Computed values

1. Pb3(B3O7)(NO3) [Pnma]: PBE+D3 cell volume per atom 14 A^3/atom; vs experiment: volume = 13.46 Å³/atom (293 K, diffraction)
2. bcc elemental barium: optB88-vdW cell volume per atom 59 A^3/atom; vs experiment: volume = 63.44 Å³/atom (300 K, diffraction)
3. PtCu3 [Pm-3m]: PET-OMATPES (a learned potential that was trained on r2SCAN), at its own relaxed structure and not DFT's cell volume per atom 12 A^3/atom
4. defect chalcopyrite CdGa2S4 [I-4]: optB88-vdW cell volume per atom 23 A^3/atom; vs experiment: volume = 22.37 Å³/atom (diffraction)
5. beta-dimagnesium silicide: MS2 cell volume per atom 21 A^3/atom; vs experiment: volume = 21.22 Å³/atom (diffraction)
6. AlB2-type hafnium diboride [P6/mmm]: PBE0 cell volume per atom 10 A^3/atom; vs experiment: volume = 9.90 Å³/atom (diffraction)
7. Zn2Mo3O8 [P63mc]: r2SCAN+D4 cell volume per atom 11 A^3/atom; vs experiment: volume = 10.94 Å³/atom (diffraction)
8. LuCo3 [R-3m]: DFT (PBEsol) cell volume per atom 13 A^3/atom